rutile WO2 (space group P42/mnm) / rev-vdW-DF2 (remark: doubtful) / mean density of states in a window of roughly ±0.2 eV centred on EF: 0.296 states/eV per atom / ΔE (vs. R3m phase): 22.49 meV/atom
Ba2SrFeO6 (space group #87) / GGA-PBEsol / atomic volume: 14.6 Å^3/atom
FePt6Ni (space group #123), biaxially strained by +4.5% in the (001) plane, cell otherwise fixed / GGA-PBEsol / calculated Eg: 0.00 eV
Pd4PtNi5 (space group #12) / BEEF-vdW / net magnetization: 0.53 Bohr magnetons per atom
V2WFe (space group #225) / HSE / Poisson's ratio (Voigt–Reuss–Hill average): 0.285 / speed of sound (longitudinal, polycrystalline): 6.183 km/s / S-wave velocity of the polycrystalline material: 3.391 km/s / θD from the mean sound velocity: 479.9 K
ordered Ta0.5Nb0.5Pd3 (space group #187), +2% isotropic strain within the (11-20) plane / BEEF-vdW / mean density of states in a window of roughly ±0.2 eV centred on EF: 0.521 states/eV per atom
SmMn2Ge2 (space group #139) / PBEsol+U / net magnetization: 1.82 Bohr magnetons per atom [lab value: saturation moment per atom 0.82 μB (ThCr2Si2-type body-centred tetragonal, single crystal, SQUID magnetometry)]
α-quartz SiO2 (space group #154) / non-SCC DFTB (tight binding) / atomic volume: 12.3 Å^3/atom [lab value: volume 12.58 Å³/atom (298 K, diffraction)]
BeZn3TeS3 (space group #38) / GGA-PBEsol (remark: without LO-TO splitting) / ω_max(Γ): 533 cm-1
Y2PdMn3Al4 (space group P-4m2) / r²SCAN / volumetric mass density: 4.860 g cm⁻³ / average distance from each atom to its closest neighbor: 2.656 Å / unit-cell parameter a: 4.199 Å / c: 10.79 Å / avg. 1NN shell distance (Al site): 2.546 Å
rocksaline MgWN2 / HSE / calculated Eg (direct): 2.418 eV
Cs2PtI6 (space group #225) / HSE06@PBE / calculated Eg: 1.27 eV [lab value: optical gap 1.3 eV (powder, UV-vis-NIR with integrating sphere)]
ScRhGe (space group P-62m), +0.8% uniaxial strain along [11-20] / HSE / calculated Eg: 0.00 eV
V3HfCN3 (space group #123) / PET-OMat-S (machine-learned potential) / elastic stiffness constant C44: 133.0 GPa / Poisson's ratio (Voigt–Reuss–Hill average): 0.229 / speed of sound (longitudinal, polycrystalline): 7.595 km/s / S-wave velocity of the polycrystalline material: 4.501 km/s / θD from the mean sound velocity: 694.0 K
hexagonal Pd2Si, -1% isotropic strain within the (11-20) plane / LDA / mean density of states in a window of roughly ±0.2 eV centred on EF: 0.206 states/eV per atom
Ca3Re2O7 (space group #139) / r²SCAN / atomic volume: 12.4 Å^3/atom